Simulation summary

- monoclinic Li₂ZnGa₂O₅ (#8): G₀W₀@r2SCAN onset energy of fast electron-initiated impact ionization (G0W0) 12.6 eV, G0W0 onset of fast hole-initiated impact ionisation 12.2 eV, G0W0 electron lifetime at 15 eV above the CBM 4.18 fs, theoretical G0W0 quasiparticle gap used in the ionisation rate calculation 3.75 eV
- tetragonal K₆MgCl₈ (#139): a fit to the RPA's screening (on r2SCAN's bands) screening parameter μ 1.26 Å⁻¹
- Na2LiAu2Sn2 (P-4m2): r²SCAN volume 21.2 Å³ per atom
- (011̄4)-oriented trigonal Mo₅Ru surface (#164): r2SCAN+rVV10 specific surface energy 3.26 J m⁻²
- tetragonal ScMgPt₂ (#123): r2SCAN+rVV10 formation energy per atom -1.11 eV per atom
- orthorhombic ZrWRe₂N₆ (#63), temperature: 300: r²SCAN r2SCAN Boltzmann-transport lattice thermal conductivity κl along the best-conducting direction at 300 K 42.76 W/m·K, lattice contribution to the thermal conductivity at 300 K (directional average, single isotope per element, r2SCAN + BTE) 32.92 W/m·K, four-phonon contribution to the total scattering rate of heat-carrying phonons at 300 K (BTE, r2SCAN) 4.7 %, phonon mean free path at 50% cumulative lattice thermal conductivity at 300 K (BTE, r2SCAN) 88.5 nm, aa component of the lattice thermal conductivity tensor at 300 K (BTE with r2SCAN force constants) 42.76 W/m·K, phonon thermal conductivity along b at 300 K from r²SCAN Boltzmann transport calculations 39.39 W/m·K
- tetragonal CuIn₅Te₈ (#119): r2SCAN+rVV10 theoretical band gap Eg 0.51 eV; vs expt.: CuIn5Te8 (alloy, I-42m): band gap 0.94 eV (UV-vis absorption)
- Li2Ga3AlAs2Te4 (Cm): r²SCAN ε∞ (r2SCAN) 7.57
- Cs3AsTe3 (P213), (211) surface: r2SCAN+rVV10 (remark: perhaps lowered by a distortion) specific surface energy 0.24 J m⁻²
- rhombohedral CoNiSi₄ (#166): r²SCAN ρ(300 K) for 8 nm × 8 nm wire (r2SCAN, SOC-corrected where applicable) 19.8 μΩ·cm, Drude momentum relaxation time of electrons at 300 K in r2SCAN, with any spin-orbit coupling correction included 22.6 fs, phonon-limited resistivity at 77 K from the Ziman formula (r2SCAN, including any spin-orbit correction) 0.50 μΩ·cm, plasma energy ħω_p calculated with r2SCAN, including any SOC shift 5.81 eV, temperature coefficient of the phonon-limited resistivity at 300 K (r2SCAN, with any spin-orbit correction) 0.429 % per K, resistivity anisotropy ρ_max/ρ_min (r2SCAN, with any spin-orbit correction) 1.05
- triclinic Pb₇Bi₄Te₁₁Se₂ (#2), temperature: 300: r2SCAN+rVV10 lattice thermal conductivity along [001] at 300 K obtained by solving the BTE with r2SCAN force constants 0.60 W/m·K
- In3SnO6 (P-1): r2SCAN+rVV10 net magnetic moment μ 0.00 μB per atom
- Ni3PtZn4 (Pmmm): r²SCAN electron-phonon resistivity at 300 K 4.3 μΩ·cm
- tetragonal Rb₃Au₂Br (#139): r²SCAN mass density 4.78 g/cm³, formation energy ΔEcp relative to the most competing phases 53 meV/atom
- tetragonal MgSn₄Te₅ (#87), temperature: 600, bands: hse06, carriers: holes, doping: 19: perturbation theory (r2SCAN) electronic dielectric constant supplied to AMSET 35.4
- In3W2Se7 (P-6): HSE06 theoretical band gap Eg 1.64 eV